First-principles data

| Crystal | Space group | System | Theory | Remark | Result | measured |
|---|---|---|---|---|---|---|
| AlAs2In | P3m1, no. 156 | - | HSE06@PBE | - | calculated VBM–CBM gap 1.19 eV | - |
| N3NbTaV | P3m1, no. 156 | +1.2% biaxial strain in the (0001) plane | PBE | - | lattice strain perpendicular to the (0001) planes -0.383 % | - |
| CoRh | P-6m2, no. 187 | -1% biaxial strain in the (0001) plane | MS2 | - | N(E) within ~0.2 eV of EF 0.963 states/eV per atom; Fermi-surface average of vF 4.043 10⁵ m/s; spin polarization near the Fermi level -45.85 %; largest single-site spin moment (m_max) 2.106 μB | - |
| rock-salt PbSe | Fm-3m | - | LDA | without LO-TO splitting | highest phonon wavenumber at q = 0 (without LO–TO splitting) 50 cm^-1 | zone-centre TO phonon 44 cm⁻¹ (300 K) |
| BaYCuCoO5 | P4mm | +3% uniaxial strain along [100], other dimensions held | PBEsol | doubtful: a control may not isolate what it is meant to, or may not be quite as described | mean nearest-neighbour distance 2.065 angstrom; smallest first-neighbour distance of copper 1.928 angstrom; distance from copper to the furthest atom in its first coordination sphere 1.978 angstrom | - |
| GaN2Y | P3m1, no. 156 | - | PBE | - | E_f -0.80 eV atom⁻¹ | - |
| ZrSSe | - | sheet | SevenNet-l3i5+D3(BJ) (machine-learned potential) | without LO-TO splitting | highest phonon wavenumber at q = 0 (without LO–TO splitting) 343 cm^-1 | - |
| 1T-titanium(IV) selenide | - | - | PBE+D3(BJ) | - | N(E) within ~0.2 eV of EF 0.316 states/eV per atom; Fermi-surface average of vF 4.181 10⁵ m/s | - |
| MoNTi | R3m, no. 160 | - | PBE | - | bulk modulus B 226 GPa | - |
| GeSi4C4Sn | Imm2 | - | PBE | - | E_f 0.09 eV atom⁻¹ | - |
| As3Ga4P | R3m, no. 160 | +1% biaxial strain in the (0001) plane, other dimensions held | PBEsol+D3 | - | calculated direct band gap 0.340 eV | As3Ga4P (alloy, F-43m): band gap 1.72 eV (film, photoluminescence) |
| AlO4ScZn | Imma, no. 74 | - | PBEsol | - | CBM effective mass 0.36 m_e | - |
| fcc nickel | - | - | PBE | - | elastic Debye temperature θD 492.7 K | Debye temperature 375 K (fcc, mean value) |
| HfNi4Sn | F-43m, no. 216 | - | PBEsol | - | E_f -0.43 eV atom⁻¹ | - |
| C8GeSi7 | P3m1, no. 156 | +1.5% uniaxial strain along [0001] | GFN1-xTB (tight binding) | - | CBM effective mass 0.60 m_e | - |
| AgLa4LiO8 | Cmmm, no. 65 | - | LDA | - | volume 13.0 Å^3/atom | - |
| α-cristobalite GeO2 | P41212 | - | SevenNet-l3i5 (machine-learned potential) | - | volume 15.8 Å^3/atom | GeO2 (P42/mnm): volume 9.23 Å³/atom (diffraction) |
| GaN2Sc | R-3m, no. 166 | -0.5% biaxial strain in the (10-10) plane | PBE | - | volume 10.6 Å^3/atom | - |
| Ge2ZrNbO6 | Pmm2 | at 3 GPa | PBEsol | - | volume 13.1 Å^3/atom | - |
| AlInO3 | P63/mmc, no. 194 | - | PBEsol | - | E_f -2.38 eV atom⁻¹ | - |
| MoSTe | - | sheet, +2% uniaxial strain along a shortest lattice vector | PBE | doubtful | electron affinity (EA) 4.94 eV | - |
| antiperovskite Fe3RhN | Pm-3m | -1% biaxial strain in the (001) plane | PBEsol | - | N(E) within ~0.2 eV of EF 1.132 states/eV per atom; spin polarization near the Fermi level -12.73 %; largest single-site spin moment (m_max) 2.367 μB; strain energy 2.986 meV/atom; mean in-plane normal stress in the tension-positive convention -4.208 GPa | - |
| hexagonal gallium monophosphide | - | - | PBE+D4 | - | volume 20.0 Å^3/atom | GaP (F-43m): volume 20.24 Å³/atom (diffraction) |
| KLaNBr | R3m | - | r2SCAN+D4 | doubtful | hole eff. mass (directional harmonic avg.) 1.404 m_e | - |
| MoO8V2W | Cmmm, no. 65 | - | PET-OMat-S (machine-learned potential) | doubtful: it relaxed to a cell whose proportions differ from the given one's by over 8%; without LO-TO splitting | highest phonon wavenumber at q = 0 (without LO–TO splitting) 810 cm^-1 | - |
| TaNb3CrN5 | R3m | at 4 GPa | PBEsol | - | N(E) within ~0.2 eV of EF 0.456 states/eV per atom; spin polarization near the Fermi level 2.74 %; largest single-site spin moment (m_max) 1.729 μB | - |
| O5VW | I4mm, no. 107 | at 1.5 GPa | PBEsol | - | cell parameter a 5.081 angstrom; c-axis length 8.852 angstrom; ρ 4.575 g/cm3; mean nearest-neighbour distance 1.806 angstrom; smallest first-neighbour distance of vanadium 1.776 angstrom; distance from vanadium to the furthest atom in its first coordination sphere 1.820 angstrom | - |
| Mg2Zn2SeTe3 | Pm | - | PBE+D3 | - | hole eff. mass (directional harmonic avg.) 0.267 m_e | - |
| RbAsF6 (rubidium hexafluoroarsenate(V)) | R-3, no. 148 | - | r2SCAN+D4 | - | lowest q = 0 optical phonon frequency ν_opt (minus sign if imaginary) 74.27 cm^-1; orientationally averaged electronic relative permittivity εr,∞ 1.990; static refractive index n(0) averaged over directions 1.411; linear birefringence (e-ray index minus o-ray index) 0.011 | - |
| Al6Ni2TaTi3 | P2/m, no. 10 | - | LDA | - | N(E) within ~0.4 eV of EF 0.602 states/eV per atom | - |
| CaTiO3 (calcium titanium trioxide) | Cmcm, no. 63 | - | r2SCAN | - | E_f -3.48 eV atom⁻¹ | CaTiO3 (α): formation enthalpy -1658.5 kJ/mol (298 K) |
| CHfNTi | P4/mmm, no. 123 | +2.25% biaxial strain in the (001) plane, other dimensions held | PBE | - | lowest q = 0 optical phonon frequency ν_opt (minus sign if imaginary) 205.3 cm^-1 | - |